[SevenNet-0 (machine-learned potential)] La2AuAgSi2 (No. 187): atomic volume = 23.8 A^3/atom
[LAK] CrTeO6 (No. 123): atomic volume = 12.6 A^3/atom
[HISS] LaGa2 (No. 191), +1% uniaxial strain along [1-100]: atomic volume = 24.0 A^3/atom [measured: unstrained LaGa2 (P6/mmm): volume = 23.71 Å³/atom (diffraction)]
[rVV10] CH4N2O (No. 18), at 2 GPa: atomic volume = 7.5 A^3/atom
[DFT (r2SCAN)] Ba2IrNiO6 (No. 225) (remark: doubtful: the cell isn't fully relaxed): atomic volume = 13.0 A^3/atom
[DFT (PBEsol)] HfZr4In (No. 123): atomic volume = 22.0 A^3/atom
[optB86b-vdW] W2SSe2Te (P3m1): atomic volume = 21.0 A^3/atom
[hybrid DFT (HSE06)] BaCaTi2O6 (No. 25): atomic volume = 12.2 A^3/atom
[PET-OMat-S (machine-learned potential)] SnPt2SeS2 (No. 12): atomic volume = 21.4 A^3/atom
[MACE-MPA-0 (machine-learned potential)] WCo3 (R-3m): atomic volume = 11.6 A^3/atom [measured: WCo3 (P63/mmc): volume = 11.69 Å³/atom (diffraction)]
[DFT (r2SCAN)] CrV2CN2 (No. 69), +0.5% biaxial strain in the (001) plane (remark: doubtful): atomic volume = 8.9 A^3/atom
[DFT (r2SCAN)] Cd8S6TeSe (Pm): atomic volume = 27.0 A^3/atom
[OFR2] Ti7Mn2 (C2/m), +1.6% biaxial strain in the (001) plane: atomic volume = 15.5 A^3/atom
[hybrid DFT (HSE06)] YNiCu (No. 51), -1% biaxial strain in the (100) plane: atomic volume = 17.7 A^3/atom
[Stillinger-Weber (force field)] Cd3Hg2STe4 (No. 160): atomic volume = 31.9 A^3/atom
[EAM (force field)] Co7Al (Fm-3m), +1.6% biaxial strain in the (001) plane: atomic volume = 11.8 A^3/atom
[SCAN] cubic perovskite AgZnF3: atomic volume = 12.5 A^3/atom [measured: volume = 11.77 Å³/atom (diffraction)]
[r2SCAN+D3(BJ)] As2Te5 (C2/m), +2% biaxial strain in the (100) plane: atomic volume = 32.1 A^3/atom
[r2SCAN+D3(BJ)] TaW2SnS8 (No. 156), +2% uniaxial strain along [11-20]: atomic volume = 19.6 A^3/atom
[PET-OMat-S+D3(BJ) (machine-learned potential)] K2LiAg3V2O8 (P-4), +1% biaxial strain in the (001) plane: atomic volume = 14.7 A^3/atom
[DFT (r2SCAN)] MgSn2Se3 (No. 12), Immm order: atomic volume = 25.3 A^3/atom
[rSCAN] CuO (cupric oxide) (No. 160): atomic volume = 11.1 A^3/atom [measured: CuO (C2/c): volume = 10.13 Å³/atom (diffraction)]
[DFT (LDA)] CoPdSi (No. 194): atomic volume = 11.8 A^3/atom
[DFT (PBEsol)] MoWPt4Si6 (No. 6), -1% biaxial strain in the (001) plane: atomic volume = 14.4 A^3/atom